Lattice constant a: calculated and measured

MoSi2-type Ti2Pd (I4/mmm)
- calculated, r2SCAN: 3.101 Å
- calculated, rev-vdW-DF2: 3.098 Å
- calculated, PBEsol: 3.088 Å
- calculated, PBE: 3.12 Å
- experiment: 3.09 Å (X-ray powder diffraction)
- experiment: 3.095 Å (MoSi2 type)

YbNi4Au (F-43m)
- calculated, PBEsol: 6.84 Å
- experiment: 6.952 Å (MgSnCu4 type, X-ray diffraction)

xenotime-type HoAsO4
- calculated, PBEsol: 7.065 Å
- experiment: 7.05 Å (diffraction)
- experiment: 7.055 Å (zircon)

TiO (Fm-3m)
- calculated, PBE: 4.285 Å
- calculated, PBEsol: 4.229 Å
- calculated, r2SCAN: 4.267 Å
- experiment: 4.172 Å (NaCl type)

Rb2KAlF6 (Fm-3m)
- calculated, PBEsol: 8.655 Å
- calculated, r2SCAN: 8.65 Å
- experiment: 8.689 Å (elpasolite, single crystal, 293 K, single-crystal X-ray diffraction)

Mg3ReH7 (P63/mmc)
- calculated, PBEsol: 4.786 Å
- experiment: 4.862 Å (X-ray powder diffraction)

BaNi2P2O8 (R-3)
- calculated, PBE+U: 4.849 Å
- calculated, PBEsol: 4.768 Å
- calculated, r2SCAN: 4.792 Å
- experiment: 4.81 Å (4.2 K)
- experiment: 4.8 Å (diffraction)
- experiment: 4.811 Å (173 K, diffraction)

cubic Laves phase HoIr2
- calculated, optB86b-vdW: 7.511 Å
- calculated, PBE0: 7.492 Å
- calculated, PBE+D3: 7.49 Å
- calculated, r2SCAN: 7.507 Å
- calculated, PBEsol: 7.467 Å
- experiment: 7.503 Å (diffraction)
- experiment: 7.49 Å (C15 Cu2Mg type)

WOCl4 (I4)
- calculated, PBEsol: 8.822 Å
- calculated, PBE: 9.645 Å
- calculated, HSE06: 9.478 Å
- calculated, vdW-DF2: 8.679 Å
- calculated, r2SCAN: 8.777 Å
- experiment: 8.48 Å

HfN (Fm-3m)
- calculated, LDA: 4.446 Å
- experiment: 4.51 Å (cubic, powder)

Cs2SnCl6 (Fm-3m)
- calculated, LDA: 9.984 Å
- experiment: 10.37 Å (K2PtCl6 type (J1_1))
- experiment: 10.372 Å (cubic vacancy-ordered perovskite, powder XRD)
- experiment: 10.382 Å
- experiment: 10.355 Å (K2PtCl6 type)

Nb2GaC (P63/mmc)
- calculated, LDA: 3.094 Å
- experiment: 3.131 Å (Cr2AlC type)
- experiment: 3.13 Å

fluorite TbO2 (Fm-3m)
- calculated, PBE: 5.337 Å
- experiment: 5.213 Å (diffraction)
- experiment: 5.21 Å (CaF2 type (C1))

W2MnB2 (P4/mbm)
- calculated, PBEsol: 5.743 Å
- experiment: 5.786 Å (diffraction)

rock-salt LuSe
- calculated, PBE: 5.631 Å
- calculated, PBEsol: 5.549 Å
- calculated, r2SCAN: 5.606 Å
- experiment: 5.576 Å (diffraction)
- experiment: 5.572 Å (NaCl type, 298 K)

AcOBr (P4/nmm)
- calculated, PBEsol: 4.262 Å
- calculated, HSE06: 4.287 Å
- calculated, r2SCAN: 4.308 Å
- experiment: 4.29 Å (PbFCl type)
- experiment: 4.27 Å (PbFCl type, X-ray diffraction)
- experiment: 4.28 Å